First-principles data

Q: What does DFT-LDA give for ordered Hg0.25Cd0.25Zn0.5Te0.25Se0.75 (#6)?
A: The computed band gap is 0.0 eV.

Q: What does CAM-B3LYP give for Ge4SO7 (R3)?
A: The computed smallest direct gap is 4.556 eV and the median energy of the optical transitions is 11.37 eV.

Task: estimate the B1WC result for Ba6SnO8 (Fm-3m) (on the lattice of Sr6SnO8).
Answer: computed band gap 2.7 eV

Q: What does DFT (PBEsol) give for SrSbO3 (#12)?
A: The computed band gap is 0.9 eV.

Task: estimate the WC result for CsKCa2Sb2 (P4mm) (remark: doubtful).
Answer: mean electron effective mass 0.23 electron masses

Q: What does DFT (PBEsol) give for GaBN2 (#156)?
A: The computed smallest direct gap is 3.319 eV.

Task: estimate the PET-OMat-S (machine-learned potential) result for ErIrSi3 (I4mm) (remark: without LO-TO splitting).
Answer: highest zone-center phonon frequency 416 cm⁻¹

Q: What does B1WC give for BaVO3 (P21/m)?
A: The net magnetic moment is 0.2 μB per atom.

Task: estimate the DFT (PBEsol) result for Hf2TiSiO8 (Cmm2) (-3% biaxial strain in the (001) plane).
Answer: lattice constant a 6.285 Å, lattice constant b 6.334 Å, lattice constant c 6.167 Å, density 7.588 g/cm³, mean distance to the nearest neighbour 1.868 Å and shortest distance from O to its first shell of neighbours 1.791 Å

Q: What does MACE-MPA-0 (machine-learned potential) give for MnCo2Ni8 (C2/m)?
A: The volume is 11 Å³ per atom.

Q: What does B1WC give for Li2Ba2BiSb (lithium barium bismuth antimonide) (#74) (biaxially strained by +2% in the (001) plane)?
A: The computed band gap is 1.0 eV.

Q: What does EAM (force field) give for Co2Al5 intermetallic (#194) (remark: doubtful: the cells may differ in a second way, such as a distortion that only some of them made, so their differences needn't come from the stated change)?
A: The volume is 13 Å³ per atom.
Experimentally, it has a volume of 13.67 Å³/atom (diffraction).